First-principles data

| compound | symmetry | case | measured | theory | remark | result |
|---|---|---|---|---|---|---|
| Ni3PdTi4Si4 | Pm, No. 6 | - | - | r²SCAN | - | mean distance between the palladium site and the 12 closest atoms 2.689 Å |
| Al8Co2CdCa | Cmmm, No. 65 | - | - | MACE-MPA-0 (machine-learned potential) | without LO-TO splitting | highest Γ-point phonon frequency 450 cm-1 |
| Ti3MgSr4O10 | Cm, No. 8 | - | - | GGA-PBE | - | mean density of states in a window of roughly ±0.4 eV centred on E_F 0.236 states/eV per atom |
| TiPt7Si5Ge3 | Pm | +1.5% uniaxial strain along [100] | - | GGA-PBEsol | - | volume 15.5 Å^3/atom |
| wurtzite AlP | P63mc | - | - | r²SCAN | - | volume 20.5 Å^3/atom |
| selenium | P3121, No. 152 | biaxially strained by -2.4% in the (0001) plane | unstrained Se (P3121): volume = 26.10 Å³/atom (diffraction) | PBE+D3 | - | volume 24.5 Å^3/atom |
| MoW2Si6 | C222, No. 21 | biaxially strained by -1.2% in the (100) plane | - | PET-OMat-S (machine-learned potential) | - | frequency of the lowest Γ-point optical mode (negative values denote imaginary frequencies) 143.5 cm-1 |
| TaZrPb2O6 | P4/mmm, No. 123 | P = 12 GPa | - | MACE-MPA-0 (machine-learned potential) | - | volume 13.4 Å^3/atom |
| PtS2 | P-3m1 | - | - | LDA | - | frequency of the lowest Γ-point optical mode (negative values denote imaginary frequencies) 298.5 cm-1 |
| osmium sesquisilicide | Pbcn, No. 60 | - | a = 11.094, b = 8.927, c = 5.551 Å (diffraction, on the paper's own axes), density = 11.15 g/cm³ (orthorhombic, X-ray density) | GGA-PBEsol | - | a-axis length 11.15 Å; unit-cell parameter b 8.971 Å; c lattice constant 5.583 Å; crystallographic density D_x 11.06 g/cm3; average nearest-neighbor distance 2.366 Å; shortest Os–neighbor distance in the first coordination shell 2.338 Å |
| Si4C | C2/m | at 6 GPa | - | Tersoff (force field) | doubtful: it relaxed to a cell whose proportions differ from the given one's by over 8% | volume 14.9 Å^3/atom |
| Zr3Sr2BaO9 | P-3m1, No. 164 | - | - | SevenNet-0 (machine-learned potential) | - | formation enthalpy -3.24 eV atom⁻¹ |
| Sc2In2Al3N7 | R3m | +3% biaxial strain in the (0001) plane | - | GGA-PBEsol | - | out-of-plane strain ε_⊥ for the (0001) orientation -1.186 % |
| DyCdSrSbO6 | F-43m, No. 216 | - | - | MACE-MPA-0 (machine-learned potential) | - | frequency of the lowest Γ-point optical mode (negative values denote imaginary frequencies) -244.0 cm-1 |
| scandium aluminate | R3c, No. 161 | - | - | r²SCAN | - | CBM effective mass 3.38 m_e |
| MgHf | Cmcm, No. 63 | - | - | PET-OMAD-S (machine-learned potential) | - | volume 21.5 Å^3/atom |
| HgZnMgTe3 | C2221, No. 20 | - | - | GGA-PBEsol | - | volume 31.8 Å^3/atom |
| SnWO5 | I4mm | - | - | GGA-PBE | - | CBM effective mass 0.91 m_e |
| VTaN2 | Pmm2, No. 25 | - | - | r²SCAN | - | frequency of the lowest Γ-point optical mode (negative values denote imaginary frequencies) 242.8 cm-1 |
| WO3 | Cmcm | +2.4% biaxial strain in the (010) plane, other dimensions held | unstrained WO3 (monoclinic): band gap = 2.6 eV (approximate value) | GGA-PBE | - | calculated E_gap 1.25 eV |
| ordered Ta0.5Nb0.5P | Imm2, No. 44 | +1% axial strain in the [100] direction | - | GGA-PBE | - | first-shell Nb bond distance (max.) 2.549 Å; mean transverse strain ε_trans -0.330 % |
| ordered Si1.5Ge1.5N4 | Pm, No. 6 | biaxially strained by +1.5% in the (010) plane | - | GGA-PBEsol | - | first-shell Si bond distance (max.) 1.783 Å; out-of-plane strain ε_⊥ for the (010) orientation -0.641 % |
| delta-tantalum nitride | Fm-3m, No. 225 | - | - | LDA | doubtful | mean density of states in a window of roughly ±0.2 eV centred on E_F 0.363 states/eV per atom |
| WSSe | R3m, No. 160 | - | - | PBE+D3(BJ) | - | crystallographic density D_x 8.819 g/cm3; average nearest-neighbor distance 2.452 Å; a-axis length 3.220 Å; c lattice constant 18.55 Å; mean distance between the tungsten site and the 6 closest atoms 2.472 Å |